DFT results

VRu3 in Pm-3m, No. 221, lattice fixed to that of VCo3
functional: r2SCAN+SOC
electronic DOS in a window of about ±0.2 eV centered on the Fermi energy: 0.768 states/eV per atom

Ti5VSn2O2 in Amm2, No. 38, 6 GPa
functional: DFT-r2SCAN
V/N: 14.2 A^3/atom

SiH4 in C2/c, at 2 GPa
functional: r2SCAN0
strong optical absorption onset E_onset at 10 μm⁻¹: 8.812 eV
absorption index k at 589 nm: 0.000
absorption index k at 193 nm: 0.000

Zn2SeS in P-4m2, No. 115
functional: DFT-PBEsol
hole eff. mass (directional harmonic avg.): 0.297 mₑ

Co4Al3Si in P4/mmm, at 10 GPa
functional: optPBE-vdW
electronic DOS in a window of about ±0.2 eV centered on the Fermi energy: 0.505 states/eV per atom
DOS spin polarization near E_F: 22.39 %
largest on-site spin moment: 0.458 μ_B
MCA energy (positive for easy-axis anisotropy): 0.000 meV per atom
MAE density (easy axis if positive): 0.006 MJ/m³
orbital moment m_orb of the most strongly magnetic element: 0.007 μ_B

SrRh6Sn3As in P-6m2
functional: DFT-PBEsol
V/N: 17.4 A^3/atom

CsNa2P in Fm-3m
functional: DFT-HSE06
calculated band-gap energy: 1.60 eV

Mg6SnSiNF in F-43m, No. 216, ε_[111] = -0.8%, uniaxial
functional: LDA+SOC
V/N: 15.7 A^3/atom

InAl2As3 in Cm, No. 8, Imm2 ordering
functional: DFT-HSE06
calculated band-gap energy: 1.95 eV

cobalt(II) niobate in C2/m, No. 12
functional: PET-OMat-S (machine-learned potential)
lowest Γ-point phonon frequency excluding acoustic modes (imaginary reported as negative): -84.15 cm⁻¹

Al13C2 in R-3m, No. 166
functional: DFT-HSE06
lowest Γ-point phonon frequency excluding acoustic modes (imaginary reported as negative): 49.23 cm⁻¹

Ba2SrMgTe4 in P2/m, No. 10
functional: DFT-HSE06
ΔE_f: -1.68 eV per atom

γ-dinickel orthosilicate, (001) plane strained biaxially by +3%
functional: DD-RSH-CAM
largest on-site spin moment: 1.816 μ_B
measured: Ni2SiO4 (Pnma): ordered moment = 2.08 μB (for Ni, the larger of two sites' moments, at 2 K, by neutron diffraction, on a powder)

MnCo2Ni9 in P4/mmm
functional: DFT-r2SCAN
single-crystal elastic constant C13: 163.3 GPa
single-crystal elastic constant C33: 299.7 GPa
single-crystal elastic constant C44: 140.8 GPa
largest on-site spin moment: 3.646 μ_B
Poisson's ratio (Hill): 0.340
polycrystalline longitudinal sound velocity: 5.804 km/s

tetragonal hafnium dioxide
functional: rev-vdW-DF2
remark: doubtful
hole eff. mass (directional harmonic avg.): 1.193 mₑ

CsLiFeS2 in Cmme, No. 67, magnetic ordering: UUD
functional: WC
magnetic moment: 0.26 μB per atom

La2O3 in Pnma, +1% biaxial strain in the (100) plane
functional: TASK
calculated lowest direct bandgap: 4.019 eV
measured: La2O3 (C-form, Ia-3): optical gap = 5.6 eV (film, onset of strong absorption, UV absorption edge)

Mg2NiO3 in P-3m1, No. 164
functional: PBEsol+DMFT
largest paramagnetic-state d-shell local moment at long times: 1.884 μ_B
maximum instantaneous local moment of a d shell: 1.913 μ_B

Zr6RuSi2 in P-62m, No. 189
functional: OFR2
calculated band-gap energy: 0.00 eV

MnZn2Al6 in P-62c, No. 190
functional: BEEF-vdW
magnetic moment: 0.14 μB per atom

Sn2PtS4Se2 in C2/m, No. 12
functional: r2SCAN+rVV10
remark: doubtful: it includes the strain energy of another functional's geometry
ΔE_f: -0.54 eV per atom

ScPd2Co in P4/mmm, No. 123
functional: DFT-PBEsol
MAE density (easy axis if positive): -0.005 MJ/m³
orbital moment m_orb of the most strongly magnetic element: 0.132 μ_B
Poisson's ratio (Hill): 0.311
polycrystalline longitudinal sound velocity: 5.319 km/s
polycrystalline shear wave velocity: 2.785 km/s
θ_D from elastic constants: 380.8 K

LuV4Cu3O12 in Im-3
functional: DFT-r2SCAN
magnetic moment: 0.10 μB per atom

Ti2Rh2GaAl in P-6m2, No. 187
functional: MACE-MPA-0 (machine-learned potential)
bulk modulus B: 162 GPa

TiAl3-type VPt3
functional: DFT-r2SCAN
lattice parameter a: 3.864 Å
cell parameter along the c axis: 7.912 Å
crystal density: 17.89 g cm⁻³
mean NN distance: 2.732 Å
d_min(Pt–first shell): 2.732 Å
first-shell Pt bond distance (max.): 2.765 Å
measured: a = 3.839, c = 7.796 Å (diffraction)

Mn2Fe5Pd in Imm2
functional: DFT-PBEsol
remark: not the ground state
magnetic moment: 0.43 μB per atom

Ag4Sn in C2/m, No. 12
functional: DFT-PBEsol
V/N: 17.8 A^3/atom

SrTaF7 in P2_1/m, No. 11
functional: DFT (LDA)
remark: doubtful: it includes the strain energy of another functional's geometry
ΔE_f: -3.93 eV per atom

Ti3Sn in Pm-3m, No. 221, [110]–[001] shear strain: +1.12%
functional: HISS
calculated band-gap energy: 0.00 eV

In2AlBN4 in Pm, No. 6
functional: DFT-r2SCAN
V/N: 11.5 A^3/atom

Cr2TiTa2C5 in R3m
functional: DFT-r2SCAN
magnetic moment: 0.46 μB per atom

ditantalum boride in I4/mcm, No. 140
functional: r2SCAN-L
V/N: 13.7 A^3/atom
measured: volume = 13.56 Å³/atom (diffraction)